Calculated properties

## trigonal ordered ZnSe0.5Te0.5 (P3m1)
DFT-PBEsol results
a: 4.127 angstrom
c lattice constant: 6.784 angstrom
ρ_calc: 5.599 g/cm3
⟨dNN⟩: 2.487 angstrom
shortest Zn–neighbor distance in the first coordination shell: 2.439 angstrom
maximum distance from Zn to its first-shell neighbors: 2.624 angstrom

## ordered InSe0.75S0.25, 2D sheet, under an in-plane biaxial strain of +1.6%
SCAN results
electron effective mass m*: 0.20 mₑ

## WMoS4, sheet
optB88-vdW results
electron effective mass m*: 0.41 mₑ

## orthorhombic TaMoB4 (Pmmm)
DFT-PBE results
remark: doubtful: it includes the strain energy of another functional's geometry
E_f: -0.49 eV/atom

## RuCo2Ni2Si10 (R-3m)
SevenNet-0 (machine-learned potential) results
lowest zone-center optical phonon frequency (negative if imaginary): 41.90 cm^-1

## Te5Se7 (P1), -1% biaxial strain in the (001) plane
DFT-PBEsol results
mean atomic volume: 27.0 Å³/atom

## cubic KPbCl3 (Pm-3m)
HSE06@PBE results
computed energy gap: 2.76 eV

## ε-InSe (P-6m2), -2.4% biaxial strain in the (0001) plane, other dimensions held
PET-OMAD-S+D3(BJ) (machine-learned potential) results
lowest zone-center optical phonon frequency (negative if imaginary): 20.98 cm^-1

## L12 NiPt3
DFT-r2SCAN results
total magnetic moment per atom: 0.46 μ_B/atom

## HfMoN2 (Pmmn), on the lattice of HfZrN2
DFT-r2SCAN results
electronic density of states near the Fermi level (within about 0.2 eV): 0.184 states/eV per atom

## rock-salt SrO (Fm-3m)
DFT-r2SCAN results
mean atomic volume: 17.3 Å³/atom
experimental value: volume 17.19 Å³/atom (298 K, diffraction)

## cubic potassium niobium oxide (KNbO3) (Pm-3m)
HSE06@PBE results
computed energy gap: 3.38 eV

## rock-salt erbium monoantimonide (Fm-3m), biaxial ε∥ = +1%, (111) plane
RPBE results
electronic density of states near the Fermi level (within about 0.2 eV): 4.097 states/eV per atom
mean Fermi speed: 0.637 10⁵ m/s
spin polarization near the Fermi level: -93.25 %
maximum spin magnetic moment on a single atom: 2.697 μB
experimental value: unstrained ErSb (Fm-3m): ordered moment 7 μB (for Er)

## calcite-type gallium orthoborate (R-3c), biaxial ε∥ = +2.4%, (0001) plane
DFT-r2SCAN results
a: 4.692 angstrom
c lattice constant: 13.96 angstrom
ρ_calc: 4.811 g/cm3
⟨dNN⟩: 1.517 angstrom
shortest Ga–neighbor distance in the first coordination shell: 2.025 angstrom
maximum distance from Ga to its first-shell neighbors: 2.025 angstrom
experimental value: unstrained GaBO3 (R-3c): a = 4.566, c = 14.176 Å (single crystal, 100 K, single-crystal X-ray diffraction)

## corundum-type indium sesquioxide (R-3c), biaxial ε∥ = -2%, (0001) plane
DFT-PBEsol results
relative change in the (0001) interplanar spacing: 2.257 %

## orthorhombic ordered Mg0.75Hg0.25O (Cmmm), biaxial ε∥ = -0.75%, (100) plane
AM05 results
computed energy gap: 0.71 eV